DFT results

According to r²SCAN+rVV10, orthorhombic B2NP [Cmm2, #35] (ordered Pmm2 structure with 67% unlike-atom pairs) has a volume of 13 Å³ per atom.

At the r2SCAN level, tetragonal Au4Ca2Ga3Mg [P-4m2, #115] shows a volume of 21 Å³ per atom.

At the PBEsol level, orthorhombic Al5Sb3Te3 [Pmm2, #25] (biaxially strained by +1.5% in the (001) plane) shows a volume of 31 Å³ per atom.

At the r2SCAN level, C15 ZrCo2 [Fd-3m] (+1.5% biaxial strain in the (001) plane) shows a volume of 14 Å³ per atom. Experimentally, unstrained ZrCo2 (Fd-3m) has a volume of 13.89 Å³/atom (diffraction).

At the PET-OMat-S (machine-learned potential) level, tetragonal V4W5 [I4/mmm, #139] shows a volume of 15 Å³ per atom.

According to PBEsol, orthorhombic Nb2Si4VW [Pmmm, #47] (under 12 GPa pressure) has a volume of 14 Å³ per atom.

At the MACE-MPA-0 (machine-learned potential) level, monoclinic As2CeK3S8 [P21/c, #14] shows a volume of 30 Å³ per atom.

According to r2SCAN, ZnPb4Te2Se3 [Cm] has a volume of 31 Å³ per atom.

At the mBEEF level, MnCr5 [Cmmm] shows a volume of 11 Å³ per atom.

At the MACE-MPA-0 (machine-learned potential) level, monoclinic BiNdO2Te [P21/m, #11] shows a volume of 23 Å³ per atom.

At the rVV10 level, orthorhombic CSe2 [Pbcn, #60] shows a volume of 29 Å³ per atom.

At the r²SCAN+rVV10+SOC level, tetragonal ordered Mo3Sn0.5Si0.5 [P4/mmm, #123] shows a volume of 16 Å³ per atom.

According to PBEsol, orthorhombic AuNi4RuSi6 [Pmm2, #25] has a volume of 12 Å³ per atom.

At the r2SCAN level, monoclinic CuPdRh6 [C2, #5] shows a volume of 14 Å³ per atom.

According to PBEsol, Pt2Li3 [I4/mmm] has a volume of 14 Å³ per atom.

At the r²SCAN+D3(BJ) level, Ag8CuSn3 [P3m1] (at 2 GPa) shows a volume of 18 Å³ per atom.

According to r²SCAN+D3(BJ), C2H4FNO [P-1] has a volume of 8 Å³ per atom. Experiment gives it a volume of 9.67 Å³/atom (diffraction).

According to r2SCAN, rhombohedral Al9MoNiTa [R3, #146] (under 10 GPa pressure) has a volume of 14 Å³ per atom.

At the LDA level, cubic GaPdRhTi [F-43m, #216] shows a volume of 14 Å³ per atom.

According to PBEsol, tetragonal In5Ni [I4/mcm, #140] (biaxially strained by -1.5% in the (001) plane) has a volume of 21 Å³ per atom.

According to r2SCAN, hexagonal AgIn [P6/mmm, #191] has a volume of 23 Å³ per atom.

At the rigid-ion Morse (force field) level, post-perovskite MgGeO3 [Cmcm] (+1% biaxial strain in the (100) plane) shows a volume of 10 Å³ per atom. Measurements on unstrained MgGeO3 (C2/c) find a volume of 10.88 Å³/atom (293 K, diffraction).

At the EAM (force field) level, monoclinic Al5Pt3 [C2/m, #12] (remark: doubtful: it relaxed to a cell whose proportions differ from the given one's by over 8%) shows a volume of 15 Å³ per atom.

At the rVV10 level, triclinic C12H8N2Te4 [P-1, #2] (under 2 GPa pressure) shows a volume of 12 Å³ per atom.

At the r2SCAN level, orthorhombic LaMnO3 [Imma, #74] shows a volume of 12 Å³ per atom. In the lab, LaMnO3 (Pnma) shows a volume of 12.14 Å³/atom (diffraction).

According to PBEsol, monoclinic CaGe2O5 (biaxially strained by +1.2% in the (100) plane) has a volume of 12 Å³ per atom. Experiment gives unstrained CaGe2O5 (P1) a volume of 11.28 Å³/atom (diffraction).

At the PBEsol level, monoclinic Ge5Pb3Se2Te6 [Cm, #8] (-1% [100] uniaxial strain) shows a volume of 27 Å³ per atom.

According to SevenNet-0 (machine-learned potential), orthorhombic ordered Cd0.5Zn0.5Se [Amm2, #38] has a volume of 23 Å³ per atom.

According to PBEsol, triclinic Br5Cs2Li2Na [P1, #1] (-3% [100] uniaxial strain) has a volume of 32 Å³ per atom.

At the MACE-MPA-0 (machine-learned potential) level, Ba3Ni [Cmmm] shows a volume of 50 Å³ per atom.

According to HSE06, orthorhombic Br3In2Na [Immm, #71] (Imm2 ordering) has a volume of 34 Å³ per atom.

According to r²SCAN+rVV10, orthorhombic C8H4Cr2Te8P2 [Cmce, #64] has a volume of 21 Å³ per atom.